- B3 Co1 Ni2 [C2/m, No. 12]: PET-OMat-S (machine-learned potential) formation enthalpy -0.27 eV atom⁻¹
- InAlSb2 [P3m1]: PET-OMat-S (machine-learned potential) formation enthalpy -0.11 eV atom⁻¹
- HfSiO4 (hafnium orthosilicate) [Pmc21, No. 26]: LAK (remark: doubtful: it includes the strain energy of another functional's geometry) formation enthalpy -3.31 eV atom⁻¹; vs measured: HfSiO4 (I41/amd): formation enthalpy = -3.542 eV/atom (powder, 298 K, drop solution calorimetry)
- Y3O4Cl [P4/mmm]: SCAN (remark: doubtful: it includes the strain energy of another functional's geometry) formation enthalpy -3.62 eV atom⁻¹
- ordered Ta0.25Nb0.75O2 [Cmmm, No. 65]: SevenNet-0 (machine-learned potential) formation enthalpy -2.51 eV atom⁻¹
- Co1 Ge6 Ni1 Ru1 [P3m1, No. 156]: GGA-PBEsol formation enthalpy -0.17 eV atom⁻¹
- PtIrSi [F-43m]: WC (remark: doubtful: it includes the strain energy of another functional's geometry) formation enthalpy -0.68 eV atom⁻¹
- C1 Ga1 Ge1 Ta1 [R3m, No. 160]: GGA-PBEsol formation enthalpy 0.47 eV atom⁻¹
- Ga2SbCl [P-6m2]: GGA-PBE (remark: doubtful: it includes the strain energy of another functional's geometry) formation enthalpy -0.24 eV atom⁻¹
- cubic AlBiO3: r²SCAN formation enthalpy -2.19 eV atom⁻¹
- Zn2HfSiO6 [R3]: GGA-PBEsol formation enthalpy -2.36 eV atom⁻¹
- Ge4P2BrI [Cm]: RPBE (remark: doubtful: it includes the strain energy of another functional's geometry) formation enthalpy 0.09 eV atom⁻¹
- Br6 Cs2 Ti1 W1 [P-3m1, No. 164]: r²SCAN (remark: doubtful: it includes the strain energy of another functional's geometry) formation enthalpy -1.29 eV atom⁻¹
- Al1 In3 N6 Sc2 [Fmmm, No. 69], Fmmm order with 67% unlike pairs: r²SCAN formation enthalpy -0.83 eV atom⁻¹
- Bi1 La1 O6 Ti1 [P312, No. 149]: RPBE (remark: doubtful: it includes the strain energy of another functional's geometry) formation enthalpy -2.16 eV atom⁻¹
- HfTaN2 [P4/mmm]: GGA-PBE formation enthalpy -1.30 eV atom⁻¹
- ZrSi [Fm-3m]: LDA formation enthalpy -0.76 eV atom⁻¹; vs measured: ZrSi (phase not stated): formation enthalpy = -155 kJ/mol (298 K)
- Al1 N3 P2 [C2/m, No. 12]: PET-OMAD-S (machine-learned potential) (remark: doubtful: it includes the strain energy of another functional's geometry) formation enthalpy -0.31 eV atom⁻¹
- hexagonal gallium(II) telluride [P63/mmc, No. 194]: PET-OMat-S (machine-learned potential) (remark: doubtful: it includes the strain energy of another functional's geometry) formation enthalpy -0.36 eV atom⁻¹; vs measured: GaTe (C2/m): formation enthalpy = -78 kJ/mol (298 K, calorimetry)
- Al5 Cr1 Cu1 W1 [P4/mmm, No. 123]: GGA-PBEsol (remark: doubtful: it includes the strain energy of another functional's geometry) formation enthalpy -0.12 eV atom⁻¹
- SnSi2 [P6/mmm]: GGA-PBEsol formation enthalpy 0.35 eV atom⁻¹
- IrCoSi2 [P4/mmm]: GGA-PBE formation enthalpy -0.33 eV atom⁻¹
- O6 Pb1 Sr2 Zr1 [P4mm, No. 99]: GGA-PBE formation enthalpy -2.42 eV atom⁻¹
- N2 Ru1 W1 [P3m1, No. 156]: GGA-PBE formation enthalpy 0.19 eV atom⁻¹
- ordered Co2Hf0.5Zr0.5Ge2 [Cmmm, No. 65]: MACE-MPA-0 (machine-learned potential) formation enthalpy -0.45 eV atom⁻¹
- Cu1 Rh1 [Pmma, No. 51]: MACE-MPA-0 (machine-learned potential) formation enthalpy 0.10 eV atom⁻¹
- ordered W0.75Mo0.25HfSi2 [Pm, No. 6]: MACE-MPA-0 (machine-learned potential) (remark: doubtful: it relaxed to a cell whose proportions differ from the given one's by over 8%) formation enthalpy -0.40 eV atom⁻¹
- Al1 Bi1 Ge2 S5 [P3m1, No. 156]: rev-vdW-DF2 formation enthalpy -0.57 eV atom⁻¹
- HfZrN [Pm]: r²SCAN formation enthalpy -1.42 eV atom⁻¹
- Ge3 S1 Se2 [Immm, No. 71]: TPSS (remark: doubtful: it includes the strain energy of another functional's geometry) formation enthalpy -0.25 eV atom⁻¹
- Eu1 Sb2 Si1 [P3m1, No. 156]: SevenNet-l3i5 (machine-learned potential) (remark: doubtful: it relaxed to a cell whose proportions differ from the given one's by over 8%) formation enthalpy -0.10 eV atom⁻¹
- ordered Mo0.5W0.5B4 [C2/m, No. 12]: PET-MAD-S 1.6 (machine-learned potential) formation enthalpy -0.19 eV atom⁻¹